Computed values

As measured, unstrained SrF2 (fluorite, Fm-3m) has a highest zone-centre phonon of 383 cm⁻¹ (300 K). Calculations on strontiofluorite (strontium difluoride) (biaxially strained by -0.5% in the (110) plane) with DFT-r2SCAN (remark: without LO-TO splitting) yield a highest-frequency Γ mode without LO–TO splitting of 295 cm-1.
Calculations on InAlSb2 (P3m1) with DFT-r2SCAN (remark: without LO-TO splitting) yield a highest-frequency Γ mode without LO–TO splitting of 309 cm-1.
Calculations on a freestanding sheet of lead monoselenide (PbSe) (+2.4% in-plane biaxial strain) with PET-OMAD-S (machine-learned potential) (remark: without LO-TO splitting) yield a highest-frequency Γ mode without LO–TO splitting of 171 cm-1.
Experiment gives MoSeS (Janus 2H-type monolayer, P3m1) a highest zone-centre phonon of 441 cm⁻¹ (monolayer, 298 K, Raman). Calculations on molybdenum sulfoselenide (MoSeS) (No. 164) with PBE+D3(BJ) (remark: without LO-TO splitting) yield a highest-frequency Γ mode without LO–TO splitting of 441 cm-1.
With PET-OMat-S (machine-learned potential), we obtain for LiCa4GaAs4 (No. 8) (uniaxial strain ε = +2.4% along [001]) (remark: without LO-TO splitting) a highest-frequency Γ mode without LO–TO splitting of 458 cm-1.
Calculations on PbTiO2S (No. 123) with DFT-PBEsol (remark: without LO-TO splitting) yield a highest-frequency Γ mode without LO–TO splitting of 387 cm-1.
Calculations on CuZn (Pm-3m) (on the lattice of AuZn) with rVV10 (remark: without LO-TO splitting) yield a highest-frequency Γ mode without LO–TO splitting of 98 cm-1.
Calculations on GaAlAsSb (Pmm2) (-2% biaxial strain in the (001) plane) with DFT (LDA) (remark: without LO-TO splitting) yield a highest-frequency Γ mode without LO–TO splitting of 363 cm-1.
With PET-MAD-S 1.6+D3(BJ) (machine-learned potential), we obtain for Al2AsSb (No. 156) (remark: without LO-TO splitting) a highest-frequency Γ mode without LO–TO splitting of 357 cm-1.
Calculations on Ga2BAs3 (No. 156) (biaxially strained by +2% in the (0001) plane) with MACE-MPA-0 (machine-learned potential) (remark: without LO-TO splitting) yield a highest-frequency Γ mode without LO–TO splitting of 428 cm-1.
Measurements on AlN (F-43m) find a highest zone-centre phonon of 646 cm⁻¹ (film, infrared spectroscopic ellipsometry). Calculations on aluminium nitride (AlN) (uniaxial strain ε = -1% along [0001]) with DFT-PBEsol (remark: without LO-TO splitting) yield a highest-frequency Γ mode without LO–TO splitting of 712 cm-1.
With SevenNet-0 (machine-learned potential), we obtain for Sc2Al3BN6 (No. 8) (remark: without LO-TO splitting) a highest-frequency Γ mode without LO–TO splitting of 887 cm-1.
Calculations on Sn2SSe (No. 166) (biaxially strained by -1% in the (11-20) plane) with DFT-PBE (remark: without LO-TO splitting) yield a highest-frequency Γ mode without LO–TO splitting of 183 cm-1.
With SCAN, we obtain for a freestanding sheet of gallium monotelluride (GaTe) (remark: without LO-TO splitting) a highest-frequency Γ mode without LO–TO splitting of 290 cm-1.
With PET-OMat-S (machine-learned potential), we obtain for NbMo2 (No. 164) (shear strain of +3% between the [1-100] and [0001] directions) (remark: without LO-TO splitting) a highest-frequency Γ mode without LO–TO splitting of 234 cm-1.
Calculations on a freestanding sheet of zirconium disulphide (ZrS2) with DFT-PBE (remark: without LO-TO splitting) yield a highest-frequency Γ mode without LO–TO splitting of 334 cm-1.